Relaxed structures from a DFT study of Na on Sb's site in Sb2S3 (Pnma)

They can include metastable forms and reference structures, such as a clean host or a free molecule. Learned potentials proposed many of the starting structures, and made any amorphous part.

A periodic cell (NaS72Sb47, charge -2), relaxed in r2SCAN+rVV10:
120
Lattice="0 11.4668 -11.2231 0 -11.4668 -11.2231 -11.522 0 -11.2231" pbc="T T T"
Sb -9.587 -1.13 -28.069
S -7.654 1.439 -26.997
S -7.671 -2.261 -26.317
Sb -9.578 2.672 -25.937
S -9.606 -5.17 -25.54
S -9.592 6.293 -25.527
S -9.614 0.576 -24.274
S -5.775 0.509 -24.194
Sb -5.768 -3.164 -24.026
Sb -9.599 -3.131 -24.033
S -7.67 3.475 -23.465
S -7.692 -4.246 -22.755
S -7.678 7.216 -22.759
Sb -7.726 1.199 -22.497
Sb -3.832 1.212 -22.406
Sb -9.601 4.573 -21.733
Sb -5.722 4.559 -21.69
Sb -9.677 -6.82 -21.514
S -9.605 -1.42 -21.387
S -5.77 -1.423 -21.366
S -1.926 -1.422 -21.375
S -9.595 10.045 -21.376
S -9.609 -9.15 -20.66
S -9.602 2.337 -20.717
S -5.777 2.302 -20.721
S -1.916 2.318 -20.66
Sb -7.682 -2.533 -20.136
Sb -3.843 -2.525 -20.091
Sb -7.676 8.943 -20.091
Sb -11.52 8.956 -20.119
S -3.854 -6.224 -19.955
S -7.667 5.242 -19.955
S -7.685 -6.227 -19.866
S -3.839 5.239 -19.867
S -7.708 -0.515 -18.595
S -3.846 -0.492 -18.595
S 0 -0.482 -18.598
S -7.674 10.975 -18.596
Na -0.001 2.864 -18.389
Sb -7.718 3.248 -18.423
Sb -7.625 -8.224 -18.253
Sb -3.896 3.244 -18.253
S -9.61 -3.451 -17.807
S -5.757 -3.408 -17.848
S -1.917 -3.394 -17.839
S -9.605 8.072 -17.838
S -5.767 8.058 -17.846
S -1.897 -7.137 -17.158
S -9.628 4.33 -17.158
S -5.657 -7.117 -17.094
S -5.867 4.348 -17.095
S -9.399 -7.164 -16.98
S -2.124 4.305 -16.981
Sb -9.608 -1.163 -16.834
Sb -5.787 -1.155 -16.842
Sb -1.933 -1.132 -16.845
Sb -5.733 10.311 -16.841
Sb -7.722 -4.579 -16.063
Sb -3.857 -4.535 -16.07
Sb -0.002 -4.525 -16.058
Sb -7.666 6.929 -16.07
Sb -3.804 6.886 -16.061
S 0 1.506 -15.873
S -3.87 1.439 -15.774
S -3.811 -10.011 -15.748
S -7.714 1.456 -15.749
S -7.68 -2.277 -15.083
S -3.852 -2.259 -15.094
S 0 -2.253 -15.082
S -3.842 9.189 -15.082
Sb -1.946 2.67 -14.713
Sb -1.901 -8.943 -14.451
Sb -9.624 2.525 -14.453
Sb -5.708 -8.929 -14.433
Sb -5.817 2.54 -14.434
S -5.738 -5.194 -14.302
S -1.92 -5.169 -14.318
S -5.786 6.272 -14.301
S -1.932 6.292 -14.303
S -1.912 0.576 -13.053
S -5.753 0.512 -12.97
S -1.909 -10.934 -12.939
S -9.618 0.534 -12.941
Sb -5.759 -3.164 -12.804
Sb -9.592 -3.137 -12.795
Sb -1.928 -3.13 -12.81
Sb -1.934 8.33 -12.794
S -3.859 -8.041 -12.255
S -7.664 3.428 -12.254
S -0.001 -7.987 -12.175
S -3.853 3.474 -12.243
S -0.001 3.508 -12.244
S -0.002 -4.221 -11.558
S -3.832 -4.246 -11.532
S -3.845 7.217 -11.535
S 0 7.229 -11.546
Sb -0.003 1.183 -11.395
Sb -3.801 1.199 -11.272
Sb -7.699 1.213 -11.184
Sb -0.002 -10.216 -11.136
Sb -5.798 4.56 -10.466
Sb -1.917 4.573 -10.508
Sb -1.843 -6.821 -10.292
S -1.918 -1.42 -10.165
S -5.753 -1.422 -10.144
S -5.748 2.302 -9.5
S -1.922 2.337 -9.494
Sb -3.839 -2.533 -8.916
Sb 0 -2.539 -8.929
S -0.001 -6.226 -8.667
S 0 5.249 -8.745
S -3.814 -0.516 -7.373
S 0 -0.529 -7.37
Sb -3.806 3.247 -7.2
Sb -0.001 3.239 -7.23
S -1.915 -3.452 -6.584
Sb -1.914 -1.164 -5.611
Sb -0.003 -4.57 -4.875
S -0.001 1.44 -4.541
S 0 -2.31 -3.864

A periodic cell (NaS72Sb47), relaxed in r2SCAN+rVV10:
120
Lattice="0 11.4668 -11.2231 0 -11.4668 -11.2231 -11.522 0 -11.2231" pbc="T T T"
S -11.517 -0.504 -29.812
Na -11.4 2.519 -29.692
Sb -9.593 -1.176 -28.033
S -11.513 1.482 -27.055
S -7.626 1.405 -27.013
S -11.519 -2.266 -26.319
S -7.69 -2.284 -26.305
Sb -9.568 2.69 -26.034
S -9.62 -5.201 -25.54
S -9.6 6.267 -25.548
S -9.601 0.54 -24.291
S -5.746 0.5 -24.225
Sb -9.619 -3.199 -23.967
Sb -5.778 -3.215 -24.013
S -11.474 -8.027 -23.461
S -7.694 3.404 -23.498
S -11.512 7.194 -22.762
S -7.673 7.205 -22.773
S -7.706 -4.317 -22.729
Sb -11.465 1.134 -22.556
Sb -7.746 1.093 -22.585
Sb -11.495 -10.279 -22.491
Sb -3.833 1.187 -22.413
Sb -5.864 4.517 -21.868
Sb -9.473 -7.041 -21.68
Sb -9.618 4.558 -21.7
S -9.617 -1.459 -21.369
S -5.773 -1.452 -21.384
S -1.923 -1.436 -21.402
S -9.587 10.042 -21.391
S -9.636 2.271 -20.769
S -5.781 2.31 -20.739
S -1.965 2.295 -20.662
S -9.604 -9.229 -20.63
Sb -7.676 -2.548 -20.105
Sb -3.841 -2.525 -20.104
Sb -7.673 8.943 -20.119
S -11.509 5.208 -19.97
S -7.723 5.204 -20.01
S -4.015 5.264 -20.02
S -7.606 -6.299 -19.878
S -3.786 -6.245 -19.893
S -7.688 -0.518 -18.597
S -3.841 -0.49 -18.606
Sb -3.906 3.214 -18.594
S -7.668 10.95 -18.594
Sb -11.511 3.203 -18.439
Sb -7.721 3.202 -18.446
Sb -7.578 -8.311 -18.253
S -9.597 -3.445 -17.82
S -5.746 -3.415 -17.845
S -1.915 -3.396 -17.839
S -9.602 8.045 -17.839
S -5.764 8.035 -17.83
S -1.757 4.433 -17.639
S -9.618 4.311 -17.168
S -5.821 4.319 -17.222
S -9.405 -7.25 -17.062
S -5.642 -7.154 -17.073
S -1.869 -7.149 -17.143
Sb -5.761 -1.154 -16.85
Sb -9.589 -1.172 -16.835
Sb -1.913 -1.143 -16.834
Sb -5.766 10.302 -16.848
Sb -7.703 -4.574 -16.072
Sb -3.841 -4.534 -16.064
Sb -0.001 -4.539 -16.071
Sb -7.695 6.914 -16.068
Sb -3.848 6.922 -16.09
S -3.842 1.604 -15.851
S -3.793 -10.002 -15.756
S -11.495 1.46 -15.76
S -7.689 1.465 -15.834
S -7.67 -2.291 -15.08
S -3.832 -2.267 -15.078
S -3.855 9.169 -15.06
Sb -5.775 2.621 -14.644
Sb -5.716 -8.928 -14.481
Sb -1.881 -8.91 -14.454
Sb -9.614 2.565 -14.511
Sb -1.874 2.548 -14.41
S -5.74 -5.198 -14.308
S -1.911 -5.199 -14.318
S -1.92 6.231 -14.337
S -5.78 6.25 -14.329
S -1.929 0.501 -13.061
S -1.899 -10.941 -12.977
S -9.564 0.537 -12.982
S -5.82 0.645 -13.012
Sb -9.597 -3.169 -12.809
Sb -5.755 -3.164 -12.82
Sb -1.908 -3.199 -12.77
Sb -1.928 8.26 -12.811
S -0.033 3.425 -12.286
S -3.81 3.457 -12.273
S -3.826 -8.032 -12.232
S -7.761 3.535 -12.09
S -3.836 -4.261 -11.524
S -0.009 -4.313 -11.492
S -3.847 7.172 -11.54
Sb -7.651 1.167 -11.221
Sb -3.86 1.228 -11.212
Sb -1.89 4.527 -10.548
Sb -5.674 4.63 -10.32
Sb -1.994 -6.83 -10.222
S -5.757 -1.413 -10.169
S -1.91 -1.419 -10.157
S -5.689 2.286 -9.514
S -1.919 2.289 -9.52
Sb -3.837 -2.505 -8.905
Sb -0.017 -2.539 -8.882
Sb 0 8.954 -8.916
S -0.707 -6.232 -8.037
S -3.836 -0.496 -7.362
S -0.002 -0.519 -7.353
Sb -3.775 3.191 -7.123
S -1.938 -3.398 -6.58
Sb -1.925 -1.139 -5.596
Sb -0.011 -4.559 -4.856
S -0.003 -2.3 -3.858

A periodic cell (NaS72Sb47, charge +2), relaxed in r2SCAN+rVV10:
120
Lattice="0 11.4668 -11.2231 0 -11.4668 -11.2231 -11.522 0 -11.2231" pbc="T T T"
S -11.501 -0.631 -29.822
Sb -9.595 -1.182 -28.082
S -7.73 1.524 -27.05
S -7.699 -2.311 -26.289
Sb -9.632 2.512 -25.659
S -9.615 6.186 -25.619
S -9.63 -5.238 -25.529
S -9.654 0.464 -24.289
S -5.775 0.504 -24.298
Sb -5.758 -3.221 -24.093
Sb -9.642 -3.202 -24.031
S -7.725 3.379 -23.556
S -11.477 -7.997 -23.474
S -7.725 -4.289 -22.773
S -7.705 7.128 -22.78
Sb -7.699 1.132 -22.502
Sb -3.934 1.14 -22.523
Sb -9.441 -6.735 -21.907
Sb -9.624 4.512 -21.778
Sb -5.797 4.543 -21.74
S -5.755 -1.451 -21.438
S -9.64 -1.449 -21.414
S -1.889 -1.428 -21.432
S -9.61 10.004 -21.438
S -9.609 2.248 -20.777
S -5.813 2.235 -20.827
S -1.947 2.245 -20.829
S -9.737 -8.894 -20.494
Sb -7.695 -2.547 -20.167
Sb -3.835 -2.517 -20.166
Sb -11.518 8.877 -20.22
Sb -7.712 8.912 -20.139
S -11.503 -6.193 -19.954
S -11.516 5.163 -20
S -7.695 5.177 -19.998
S -3.899 5.172 -19.979
S -3.718 -6.253 -19.938
S -7.699 -6.065 -19.947
S -10.716 -7.797 -18.981
Sb -7.45 -8.182 -18.703
S -7.688 -0.525 -18.652
S -3.832 -0.532 -18.617
S -7.707 10.94 -18.603
Sb -7.754 3.159 -18.48
Sb -11.511 3.162 -18.445
Sb -4.009 3.236 -18.357
Na -1.081 1.831 -18.276
S -5.766 -3.47 -17.9
S -9.622 -3.448 -17.933
S -1.931 -3.509 -17.835
S -9.617 8.007 -17.808
S -5.804 8.016 -17.83
S -5.626 -7.212 -17.222
S -9.623 4.277 -17.198
S -1.84 -7.17 -17.143
S -2.177 4.194 -17.06
S -5.914 4.304 -17.131
Sb -9.624 -1.207 -16.909
Sb -5.782 -1.198 -16.931
Sb -1.936 -1.296 -16.769
Sb -5.786 10.279 -16.845
Sb -7.667 -4.594 -16.124
Sb -3.84 -4.602 -16.112
Sb -0.014 -4.6 -16.059
Sb -7.711 6.906 -16.088
Sb -3.869 6.873 -16.093
S -7.711 1.419 -15.889
S -3.804 -10.029 -15.815
S -11.515 1.418 -15.818
S -3.952 1.366 -15.768
S -0.112 1.464 -15.749
S -7.705 -2.343 -15.16
S -3.858 -2.336 -15.11
S -0.039 -2.328 -15.071
S -3.867 9.144 -15.071
Sb -2.028 2.725 -14.777
Sb -5.79 -8.924 -14.576
Sb -1.919 -8.9 -14.571
Sb -9.621 2.532 -14.611
Sb -5.843 2.549 -14.65
S -5.804 -5.249 -14.369
S -1.915 6.233 -14.369
S -1.956 -5.254 -14.326
S -5.781 6.207 -14.325
S -9.581 0.481 -13.109
S -5.856 0.504 -13.051
S -1.893 -10.947 -13.033
S -2.021 0.553 -13.01
Sb -9.605 -3.265 -12.86
Sb -1.923 8.258 -12.852
Sb -5.809 -3.239 -12.82
Sb -1.97 -3.224 -12.812
S -3.834 -8.042 -12.278
S -0.008 3.4 -12.279
S -3.969 3.439 -12.128
S -7.715 3.466 -12.134
S -3.9 -4.327 -11.55
S -0.006 7.146 -11.573
S -3.833 7.171 -11.57
S -0.038 -4.297 -11.523
Sb -7.721 1.056 -11.488
Sb -0.14 -10.279 -11.297
Sb -3.723 1.122 -11.277
Sb -0.043 1.115 -11.312
Sb -1.97 -6.943 -10.531
Sb -1.879 4.547 -10.531
Sb -5.604 4.645 -10.415
S -5.818 -1.457 -10.189
S -1.99 -1.455 -10.19
S -1.915 2.248 -9.567
S -5.848 2.418 -9.249
Sb -3.895 -2.556 -8.929
Sb -0.034 -2.539 -8.928
S -3.877 -0.549 -7.384
S -0.046 -0.523 -7.407
Sb -3.728 3.146 -7.182
S -1.961 -3.482 -6.637
Sb -1.946 -1.209 -5.658
Sb -0.046 -4.602 -4.924
S -0.003 -2.356 -3.927

A periodic cell (NaS72Sb47, charge +1, atomic moments summing to 0.6 μB), relaxed in r2SCAN+rVV10:
120
Lattice="0 11.4668 -11.2231 0 -11.4668 -11.2231 -11.522 0 -11.2231" pbc="T T T"
S -11.5 -0.514 -29.83
Na -11.367 2.418 -29.736
Sb -9.58 -1.181 -28.054
Sb -11.516 -4.541 -27.317
S -11.518 1.538 -27.08
S -7.594 1.421 -27.032
S -11.506 -2.269 -26.335
S -7.67 -2.296 -26.337
Sb -9.558 2.74 -26.093
S -9.606 -5.201 -25.568
S -9.582 6.269 -25.547
S -9.586 0.576 -24.329
S -5.69 0.552 -24.242
Sb -9.604 -3.191 -24.009
Sb -5.761 -3.21 -24.033
S -11.494 -8.027 -23.495
S -7.665 3.443 -23.502
S -11.512 -4.305 -22.75
S -7.689 -4.314 -22.767
S -11.502 7.208 -22.767
S -7.654 7.208 -22.784
Sb -11.456 1.14 -22.591
Sb -7.745 1.125 -22.631
Sb -11.471 -10.279 -22.507
Sb -3.808 1.161 -22.458
Sb -9.452 -7.03 -21.775
Sb -5.916 4.566 -21.802
Sb -9.63 4.565 -21.737
S -9.604 -1.441 -21.403
S -5.762 -1.444 -21.405
S -1.917 -1.423 -21.414
S -9.577 10.048 -21.414
S -9.634 2.273 -20.817
S -9.612 -9.2 -20.684
S -5.795 2.329 -20.705
S -1.922 2.29 -20.656
Sb -11.513 8.948 -20.167
Sb -7.657 8.945 -20.153
Sb -11.516 -2.518 -20.133
Sb -7.669 -2.533 -20.129
Sb -3.833 -2.522 -20.13
S -11.517 5.204 -20
S -7.758 5.209 -19.997
S -3.983 5.235 -20.017
S -7.61 -6.289 -19.934
S -3.779 -6.246 -19.931
Sb -3.997 3.131 -18.677
S -11.505 -0.511 -18.602
S -7.682 -0.516 -18.613
S -3.834 -0.493 -18.617
S -7.651 10.947 -18.614
Sb -7.769 3.17 -18.455
Sb -7.572 -8.3 -18.332
S -5.745 -3.416 -17.86
S -1.904 -3.399 -17.86
S -9.588 8.039 -17.856
S -5.733 8.021 -17.853
S -9.582 -3.45 -17.826
S -1.809 4.43 -17.561
S -5.839 4.266 -17.265
S -1.874 -7.151 -17.175
S -9.649 4.31 -17.181
S -9.413 -7.258 -17.127
S -5.643 -7.165 -17.118
Sb -9.574 -1.177 -16.854
Sb -5.747 -1.155 -16.862
Sb -5.746 10.296 -16.88
Sb -1.909 -1.153 -16.85
Sb -7.671 -4.564 -16.093
Sb -11.488 -4.545 -16.055
Sb -3.819 -4.534 -16.088
Sb -7.688 6.907 -16.106
Sb -3.828 6.908 -16.096
S -7.708 1.458 -15.859
S -3.839 1.582 -15.851
S -3.793 -10.009 -15.814
S -11.518 1.446 -15.784
S -11.515 -2.284 -15.077
S -7.657 -2.29 -15.088
S -3.82 -2.263 -15.108
S -3.825 9.155 -15.096
Sb -5.775 2.612 -14.676
Sb -5.707 -8.904 -14.572
Sb -9.626 2.565 -14.552
Sb -1.883 -8.908 -14.513
Sb -1.904 2.564 -14.398
S -5.749 6.249 -14.359
S -5.718 -5.203 -14.329
S -1.901 -5.2 -14.34
S -1.91 6.244 -14.325
S -1.914 0.494 -13.09
S -1.922 -10.93 -12.999
S -9.569 0.541 -13.011
S -5.822 0.63 -13.045
Sb -9.584 -3.155 -12.815
Sb -5.731 -3.18 -12.83
Sb -1.89 -3.2 -12.788
Sb -1.918 8.277 -12.816
S -3.807 3.447 -12.312
S -0.023 3.437 -12.32
S -3.772 -7.98 -12.159
S -7.746 3.526 -12.157
S -3.807 -4.281 -11.533
S -3.841 7.184 -11.543
Sb -7.63 1.16 -11.267
Sb -3.833 1.214 -11.244
Sb -1.879 4.533 -10.583
Sb -2.073 -6.92 -10.393
Sb -5.662 4.638 -10.358
S -5.737 -1.416 -10.192
S -1.888 -1.418 -10.187
S -5.679 2.291 -9.559
S -1.919 2.287 -9.563
Sb -3.81 -2.506 -8.923
S -0.772 -6.245 -7.835
S -3.819 -0.493 -7.393
Sb -3.769 3.186 -7.172
Sb -0.003 3.199 -7.244
S -1.911 -3.401 -6.614
Sb -1.909 -1.145 -5.634

A periodic cell (NaS36Sb23), relaxed in r2SCAN+rVV10:
60
Lattice="0 0 -11.2231 0 -11.4668 0 -11.522 0 0" pbc="T T T"
Sb -3.817 -10.242 -11.093
Sb -1.688 -7.012 -10.662
Sb -9.155 -6.574 -10.683
Sb -5.465 -6.85 -10.415
S -1.972 -1.427 -10.164
S -9.67 -1.405 -10.134
S -5.832 -1.423 -10.134
S -1.902 -9.25 -9.598
S -5.694 -9.145 -9.541
S -10.097 -8.492 -9.221
Sb -0.054 -2.534 -8.957
Sb -7.727 -2.535 -8.863
Sb -3.918 -2.546 -8.901
S -11.261 -6.793 -8.835
S -7.549 -6.17 -8.749
S -3.702 -6.24 -8.691
S -3.849 -0.544 -7.357
S -0.05 -0.559 -7.341
S -7.742 -0.535 -7.339
Sb -7.741 -8.216 -7.137
Sb -3.816 -8.201 -7.095
Na -0.152 -8.708 -6.901
S -9.631 -3.479 -6.567
S -5.79 -3.453 -6.65
S -1.959 -3.493 -6.55
S -5.78 -7.168 -5.911
S -9.469 -7.164 -5.815
S -2.113 -7.159 -5.726
Sb -9.617 -1.21 -5.569
Sb -5.792 -1.224 -5.622
Sb -1.947 -1.205 -5.627
Sb -7.732 -4.616 -4.853
Sb -3.816 -4.639 -4.82
Sb -0.017 -4.609 -4.839
S -7.681 -10.026 -4.669
S -0.018 -10.059 -4.579
S -3.894 -10.134 -4.475
S -7.698 -2.315 -3.858
S -3.911 -2.337 -3.805
S -0.026 -2.339 -3.846
Sb -9.6 -8.82 -3.531
Sb -5.783 -8.93 -3.38
Sb -1.942 -8.89 -3.374
S -5.79 -5.276 -3.055
S -9.609 -5.192 -3.072
S -1.937 -5.204 -3.066
S -9.563 -10.919 -1.916
S -1.879 -10.985 -1.786
S -5.921 -10.931 -1.754
Sb -5.711 -3.227 -1.669
Sb -9.613 -3.143 -1.588
Sb -1.925 -3.141 -1.587
S -11.487 -7.998 -1.118
S -7.648 -7.921 -1.074
S -3.799 -8.045 -1.042
S -7.717 -4.254 -0.286
S -3.818 -4.254 -0.306
S -0.011 -4.246 -0.309
Sb -0.035 -10.315 -0.217
Sb -7.74 -10.24 -0.217

A periodic cell (NaS36Sb23, charge +2), relaxed in r2SCAN+rVV10 with forces of up to 0.14 eV/Å left:
60
Lattice="0 0 -11.2231 0 -11.4668 0 -11.522 0 0" pbc="T T T"
S -0.024 -4.29 -11.06
Sb -9.416 -6.935 -10.798
Sb -1.944 -6.915 -10.761
Sb -5.647 -6.89 -10.46
S -5.85 -1.426 -10.175
S -9.664 -1.306 -10.05
S -2.064 -1.375 -10.027
S -9.586 -9.06 -9.58
S -1.706 -9.081 -9.624
S -5.734 -9.146 -9.491
S -11.39 -5.605 -9.456
Sb -3.958 -2.626 -8.988
S -3.68 -6.263 -8.854
Sb -7.777 -2.536 -8.931
Sb -0.08 -2.444 -8.863
S -7.584 -6.107 -8.845
Na -11.478 -8.846 -7.301
S -4.077 -0.717 -7.279
S -7.743 -0.526 -7.32
Sb -3.582 -8.262 -7.212
Sb -7.462 -7.987 -7.215
S -0.128 -0.467 -7.241
S -2.061 -3.524 -6.507
S -9.604 -3.432 -6.419
S -6.037 -3.627 -6.301
S -5.465 -7.157 -6.009
S -1.866 -7.145 -5.906
Sb -5.994 -1.154 -5.648
S -8.734 -6.62 -5.546
Sb -2.075 -1.223 -5.509
Sb -9.812 -1.09 -5.495
Sb -0.128 -4.589 -4.89
Sb -3.888 -4.721 -4.79
S -3.773 -10.091 -4.68
S -7.558 -10.04 -4.663
S -11.389 -9.95 -4.669
Sb -7.884 -4.45 -4.632
S -0.119 -2.293 -3.876
S -3.812 -2.419 -3.625
Sb -1.852 -8.892 -3.511
S -7.977 -2.214 -3.515
Sb -5.68 -8.986 -3.412
Sb -9.47 -8.982 -3.253
S -6.03 -5.213 -3.08
S -1.926 -5.304 -3.032
S -9.725 -5.172 -2.968
S -9.476 -11.002 -1.814
S -5.661 -10.961 -1.798
S -1.861 -10.948 -1.847
Sb -2.162 -3.175 -1.783
Sb -5.894 -3.061 -1.567
Sb -9.64 -3.123 -1.53
S -11.39 -8.044 -1.212
S -7.55 -8.079 -1.141
S -3.79 -8.038 -1.096
S -3.983 -4.239 -0.394
Sb -3.709 -10.321 -0.154
S -7.755 -4.14 -0.248
Sb -11.441 -10.249 -0.068
Sb -7.568 -10.277 -0.007

A periodic cell (NaS36Sb23, charge +1, atomic moments summing to 0.7 μB), relaxed in r2SCAN+rVV10 with forces of up to 0.15 eV/Å left:
60
Lattice="0 0 -11.2231 0 -11.4668 0 -11.522 0 0" pbc="T T T"
Sb -7.774 -10.287 -11.177
Sb -0.125 -10.295 -11.213
Sb -9.557 -6.908 -10.607
Sb -1.972 -6.984 -10.39
Sb -5.686 -6.816 -10.398
S -9.575 -1.413 -10.182
S -5.739 -1.449 -10.159
S -1.926 -1.435 -10.158
S -9.611 -9.129 -9.513
S -1.871 -9.227 -9.415
S -5.949 -9.065 -9.281
Sb -3.825 -2.563 -8.908
Sb -11.483 -2.523 -8.929
Sb -7.656 -2.504 -8.887
S -7.688 -6.108 -8.798
S -3.813 -6.256 -8.649
S -11.164 -6.009 -8.561
Sb -7.652 -8.184 -7.486
S -7.645 -0.498 -7.351
S -3.802 -0.581 -7.341
S -11.488 -0.535 -7.336
Na -0.177 -9.129 -7.181
Sb -3.859 -8.312 -7.05
S -10.381 -6.767 -6.871
S -5.739 -3.46 -6.613
S -1.838 -3.495 -6.596
S -9.583 -3.398 -6.591
S -5.832 -7.21 -5.972
S -2.094 -7.221 -5.777
Sb -5.705 -1.204 -5.606
Sb -1.891 -1.231 -5.567
Sb -9.55 -1.15 -5.588
Sb -7.58 -4.576 -4.892
Sb -3.718 -4.628 -4.864
Sb -11.415 -4.547 -4.882
S -3.894 -10.078 -4.592
S -7.75 -9.951 -4.542
S -0.047 -9.987 -4.512
S -7.644 -2.333 -3.855
S -3.793 -2.33 -3.858
S -11.476 -2.3 -3.837
Sb -1.997 -8.739 -3.552
Sb -5.818 -8.922 -3.361
Sb -9.651 -8.935 -3.139
S -9.563 -5.269 -3.127
S -5.72 -5.25 -3.127
S -1.844 -5.214 -3.117
S -5.75 -10.891 -1.752
S -9.614 -10.965 -1.735
S -1.994 -10.908 -1.743
Sb -9.555 -3.251 -1.594
Sb -5.707 -3.239 -1.609
Sb -1.87 -3.198 -1.573
S -7.685 -8.027 -1.017
S -0.024 -8.031 -1
S -3.808 -7.955 -0.816
S -11.476 -4.3 -0.284
S -7.636 -4.327 -0.324
S -3.787 -4.328 -0.315
Sb -3.808 -10.353 -0.097

A periodic cell (NaS36Sb23, charge +2), relaxed in HSE06:
60
Lattice="0 0 -11.2231 0 -11.4668 0 -11.522 0 0" pbc="T T T"
Sb -9.464 -6.732 -10.743
Sb -1.914 -6.89 -10.51
Sb -5.624 -6.768 -10.378
S -9.581 -1.407 -10.107
S -5.753 -1.412 -10.117
S -1.899 -1.385 -10.11
S -1.879 -9.174 -9.574
S -5.838 -8.997 -9.281
S -9.702 -8.859 -9.335
Sb -11.485 -2.517 -8.919
Sb -3.828 -2.466 -8.867
S -11.422 -6.182 -8.776
S -7.676 -6.087 -8.751
Sb -7.662 -2.49 -8.847
S -3.708 -6.214 -8.68
S -10.617 -7.774 -7.796
Sb -7.447 -8.192 -7.523
S -11.478 -0.632 -7.268
S -3.79 -0.55 -7.273
S -7.635 -0.515 -7.297
Sb -3.79 -8.171 -7.075
Na -0.927 -9.602 -6.988
S -9.549 -3.425 -6.567
S -1.879 -3.502 -6.524
S -5.718 -3.433 -6.546
S -5.726 -7.164 -5.96
S -1.98 -7.223 -5.743
Sb -9.525 -1.202 -5.577
Sb -5.719 -1.183 -5.595
Sb -1.885 -1.3 -5.485
Sb -11.467 -4.574 -4.804
Sb -3.749 -4.58 -4.816
Sb -7.578 -4.528 -4.82
S -7.711 -9.904 -4.599
S -3.875 -10.031 -4.496
S -0.056 -10.019 -4.401
S -11.48 -2.345 -3.82
S -7.637 -2.314 -3.822
S -3.794 -2.338 -3.796
Sb -1.979 -8.665 -3.535
Sb -5.807 -8.853 -3.422
Sb -9.611 -8.946 -3.2
S -9.544 -5.219 -3.065
S -5.729 -5.216 -3.074
S -1.85 -5.198 -3.073
S -9.523 -10.958 -1.803
S -5.779 -10.867 -1.792
S -1.969 -10.834 -1.701
Sb -9.542 -3.229 -1.562
Sb -5.7 -3.237 -1.57
Sb -1.871 -3.206 -1.558
S -11.448 -7.989 -1
S -7.685 -7.994 -0.939
S -3.902 -7.977 -0.851
S -11.462 -4.262 -0.26
S -7.638 -4.268 -0.267
S -3.784 -4.282 -0.282
Sb -7.63 -10.35 -0.214
Sb -3.751 -10.295 -0.033
Sb -0.142 -10.251 -0.035

A periodic cell (NaS36Sb23, charge +1, net moment 1 μB), relaxed in HSE06:
60
Lattice="0 0 -11.2231 0 -11.4668 0 -11.522 0 0" pbc="T T T"
Sb -3.81 -10.271 -11.174
Sb -9.451 -7.064 -10.596
Sb -2.017 -7.009 -10.495
Sb -5.796 -6.865 -10.435
S -1.941 -1.42 -10.151
S -9.61 -1.432 -10.146
S -5.781 -1.436 -10.146
S -9.661 -9.22 -9.539
S -1.905 -9.205 -9.472
S -5.723 -9.149 -9.531
Sb -7.686 -2.511 -8.878
Sb -3.851 -2.491 -8.873
Sb -0.024 -2.478 -8.905
S -7.697 -6.324 -8.753
S -3.91 -6.28 -8.802
S -0.814 -6.275 -7.785
Sb -3.918 -8.344 -7.396
Na -11.351 -9.08 -7.266
S -7.691 -0.56 -7.33
S -11.516 -0.546 -7.317
S -3.849 -0.521 -7.337
Sb -7.665 -8.312 -7.131
S -9.598 -3.446 -6.568
S -5.746 -3.431 -6.597
S -1.916 -3.378 -6.583
S -1.855 -7.027 -6.289
S -5.704 -7.197 -6.012
S -9.45 -7.28 -5.874
Sb -9.59 -1.22 -5.558
Sb -5.779 -1.194 -5.616
Sb -1.946 -1.166 -5.584
Sb -7.702 -4.557 -4.864
Sb -11.507 -4.529 -4.819
Sb -3.844 -4.523 -4.842
S -11.51 -9.965 -4.571
S -7.617 -10.045 -4.595
S -3.807 -9.897 -4.616
S -7.678 -2.311 -3.869
S -3.836 -2.293 -3.863
S -0.003 -2.293 -3.85
Sb -9.558 -8.751 -3.612
Sb -5.716 -8.853 -3.482
Sb -1.832 -8.939 -3.154
S -9.596 -5.176 -3.11
S -5.735 -5.193 -3.123
S -1.912 -5.201 -3.108
S -1.941 -10.95 -1.793
S -9.539 -10.889 -1.84
S -5.74 -10.764 -1.773
Sb -5.739 -3.246 -1.567
Sb -1.894 -3.24 -1.554
Sb -9.593 -3.197 -1.549
S -0.008 -8.077 -1.102
S -7.753 -7.975 -0.948
S -3.732 -7.982 -0.933
S -11.494 -4.284 -0.297
S -7.671 -4.308 -0.311
S -3.812 -4.308 -0.296
Sb -7.708 -10.358 -0.158
Sb -11.402 -10.321 -0.131

A periodic cell (NaS36Sb23), relaxed in HSE06 with forces of up to 0.10 eV/Å left:
60
Lattice="0 0 -11.2231 0 -11.4668 0 -11.522 0 0" pbc="T T T"
Sb -3.855 -10.233 -11.173
Sb -9.477 -7.105 -10.486
Sb -5.787 -6.914 -10.513
Sb -1.972 -6.9 -10.314
S -1.938 -1.433 -10.152
S -9.616 -1.455 -10.143
S -5.792 -1.437 -10.144
S -5.727 -9.173 -9.563
S -9.653 -9.28 -9.473
S -1.963 -9.193 -9.485
Sb -7.692 -2.522 -8.875
Sb -3.86 -2.481 -8.874
Sb -0.035 -2.497 -8.887
S -7.646 -6.341 -8.76
S -3.958 -6.234 -8.812
S -0.713 -6.239 -8.129
Sb -3.829 -8.233 -7.324
S -7.694 -0.557 -7.34
S -3.847 -0.512 -7.34
S -0.004 -0.536 -7.325
Na -11.349 -8.907 -7.222
Sb -7.6 -8.266 -7.063
S -9.601 -3.429 -6.588
S -5.751 -3.413 -6.605
S -1.928 -3.373 -6.585
S -1.73 -6.997 -6.471
S -5.659 -7.116 -5.957
S -9.38 -7.244 -5.821
Sb -9.596 -1.203 -5.571
Sb -5.787 -1.182 -5.613
Sb -1.934 -1.15 -5.588
Sb -7.726 -4.568 -4.858
Sb -3.861 -4.514 -4.865
Sb -0.011 -4.538 -4.867
S -11.495 -9.98 -4.57
S -7.628 -10.048 -4.594
S -3.808 -9.87 -4.576
S -7.687 -2.303 -3.875
S -3.848 -2.288 -3.857
S -0.007 -2.3 -3.88
Sb -9.565 -8.809 -3.542
Sb -5.725 -8.888 -3.373
Sb -1.833 -8.933 -3.124
S -9.61 -5.173 -3.127
S -5.754 -5.184 -3.126
S -1.909 -5.202 -3.142
S -1.916 -10.961 -1.793
S -9.563 -10.91 -1.822
S -5.815 -10.828 -1.772
Sb -9.594 -3.206 -1.557
Sb -5.748 -3.227 -1.592
Sb -1.894 -3.248 -1.571
S -11.516 -8.073 -1.06
S -3.794 -8.031 -1.025
S -7.811 -7.997 -0.913
S -11.498 -4.3 -0.306
S -7.676 -4.296 -0.324
S -3.82 -4.291 -0.329
Sb -7.741 -10.374 -0.105
Sb -11.455 -10.319 -0.127
